S [#65] by r2SCAN meta-GGA → K_0 92 GPa [measured: S (amorphous, glassy): bulk modulus 7.9 GPa (273 K)]
Mn4S2TeSe [P-6m2] by MACE-MPA-0 (machine-learned potential) (remark: not the ground state) → K_0 37 GPa
In2AgLiTe4 [#82] by PET-OMat-S (machine-learned potential) → K_0 27 GPa
TiWSi2 [#25] by PET-MAD-S 1.6 (machine-learned potential) → K_0 178 GPa
ordered Cd0.5Hg0.5Te [#115] by PBE+D3 → K_0 51 GPa
PtRuMn2Sb2 [#31] by MACE-MPA-0 (machine-learned potential) → K_0 70 GPa
Zn2Cd4S5Te [#156] by PET-MAD-S 1.6+D3(BJ) (machine-learned potential) → K_0 61 GPa
CaGe2 [P-3m1] by PET-OMat-S (machine-learned potential) → K_0 51 GPa
rock-salt LaSe [#225] by DFT (PBE) → K_0 69 GPa [measured: bulk modulus 74 GPa (powder, synchrotron X-ray diffraction in a diamond anvil cell)]
CuAu-type In0.5Ga0.5As by DFT (PBE) → K_0 53 GPa
Sn2ZrBa3O9 [#123] by MACE-MPA-0 (machine-learned potential) → K_0 137 GPa
Zn2HgO3 [#8] by SevenNet-l3i5 (machine-learned potential) → K_0 109 GPa
VZrCSi [#160] by PET-OMat-S (machine-learned potential) → K_0 152 GPa
Al2W3TiC2 [#164], P-3m1 configuration, 17% heteroatomic pairs by DFT (PBEsol) → K_0 207 GPa
Nb2Hf3C5 [#139] by PET-MAD-S 1.6 (machine-learned potential) → K_0 245 GPa
In4CN3 [#221], constrained to the Hf4CN3 lattice by MACE-MPA-0 (machine-learned potential) → K_0 318 GPa